Compound & Space group & Case & Method & Remark & Calculated band gap [eV] & lab value \\
\hline
cubic Ag7Li & Fm-3m & +1.6% uniaxial strain along [110] & RPBE & - & 0.00 & - \\
tetragonal Cu2SrB2O6 & I4/mcm & +3% biaxial strain in the (100) plane, other dimensions held & PBE & not the ground state & 0.00 & - \\
hexagonal SiSn & P63/mmc & - & HSE06 & - & 0.85 & - \\
hexagonal boron nitride (BN) & P-6m2 & - & optB88-vdW & - & 4.29 & optical gap = 6.04 eV (deep-UV cryogenic micro-photoluminescence of the exciton) \\
Nb2PdS4Se2 & - & free-standing 2D crystal & PBE & - & 0.00 & - \\
zinc-blende ZnS & F-43m & -1.6% uniaxial strain along [001] & PBE0@PBE & - & 3.87 & unstrained ZnS (zincblende, F-43m): band gap = 3.66 eV (300 K) \\
hexagonal germanium carbide (GeC) & P63/mmc & - & GFN1-xTB (tight binding) & doubtful: it relaxed to a cell whose proportions differ from the given one's by over 8% & 1.80 & - \\
rhombohedral aluminum chloride (AlCl3) & R-3 & - & HSE06 & - & 6.65 & - \\
VHfSe4 & - & free-standing 2D crystal, +0.5% uniaxial strain along a shortest lattice vector & PBEsol & - & 0.00 & - \\
monoclinic Pb2Sn2SSe3 & Pm & - & rev-vdW-DF2 & - & 0.69 & - \\
WMo3S8 & Pmm2 & +2% biaxial strain in the (010) plane & HSE06@PBE & - & 1.15 & - \\
β-InSe & P63/mmc & started as P63/mmc & HSE06 & - & 1.11 & band gap = 1.28 eV \\
cubic aluminum arsenide & - & +4.5% shear strain between [110] and [001] & HSE06@PBE & - & 1.84 & unstrained AlAs (zincblende, F-43m): band gap = 2.15 eV (300 K, indirect, excitonic gap, photoluminescence) \\
orthorhombic scandium fluoride (ScF3) & Pnma & - & PBE & - & 5.70 & - \\
orthorhombic GeSiCSn & Pmn21 & -2% uniaxial strain along [001] & PBEsol+D3(BJ) & doubtful: the gap is so narrow that the bands may be crossed or inverted & 0.05 & - \\
tetragonal CuAgZr2Si4 & P-4m2 & +0.5% uniaxial strain along [110] & PBEsol & - & 0.00 & - \\
Pb2ZrTiO6 & I4mm & - & WC & - & 2.20 & - \\
trigonal Mo4S4SeTe3 & P3m1 & +0.5% biaxial strain in the (0001) plane & rev-vdW-DF2 & - & 0.00 & - \\
trigonal MgCdS2 & P3m1 & - & GLLB-SC & - & 3.49 & - \\
orthorhombic MoNb3O8 & Cmmm & - & HSEsol & - & 0.00 & - \\
trigonal TiZrSe4 & P-3m1 & - & LDA (VWN) & - & 0.00 & - \\
orthorhombic InSc2N3 & Immm & +1.2% biaxial strain in the (001) plane & HSE06 & - & 2.30 & - \\
In2NSe & R-3m & - & PW91 & - & 0.00 & - \\
monoclinic sodium hydroxide & - & +1.6% uniaxial strain along [001] & HSE06@PBE & - & 4.54 & - \\
Sn2Si3C2Ge3 & R3m & -1.2% biaxial strain in the (0001) plane & PBE & - & 0.00 & - \\
WMoS3Se & P3m1 & +0.5% biaxial strain in the (0001) plane & PBE+D3(BJ) & - & 0.75 & - \\
orthorhombic Al4PtCoCu2 & Cmmm & +2% biaxial strain in the (100) plane & PBEsol & - & 0.00 & - \\
Nb2O5 & P21/m & -1.2% uniaxial strain along [100] & HSE06@PBE & - & 4.55 & unstrained Nb2O5 (phase not stated): band gap = 3.49 eV (approximate) \\
rhombohedral SnTiCd2O6 & R3 & +0.8% biaxial strain in the (0001) plane & LDA & - & 1.99 & - \\
orthorhombic Ga5InAsSb5 & Pmm2 & - & WC & - & 0.00 & - \\
orthorhombic HZO (HfZrO4) & Pmmn & +1.5% biaxial strain in the (001) plane & GLLB-SC & - & 7.00 & - \\
CdIn2Se4 & Aem2 & - & PBE & - & 0.74 & CdIn2Se4 (phase not stated): band gap = 1.55 eV (298 K) \\